{"compound": "lithium manganese(III) oxide", "space_group": "No. 59", "method": "r2SCAN+U", "formation energy [eV/atom]": -2.17, "measured": "formation enthalpy -839.4 kJ/mol (powder, 300 K)"}
{"compound": "H4NO3V", "space_group": "No. 57", "method": "r2SCAN+rVV10", "formation energy [eV/atom]": -1.39, "measured": "formation enthalpy -1053.1 kJ/mol (298 K)"}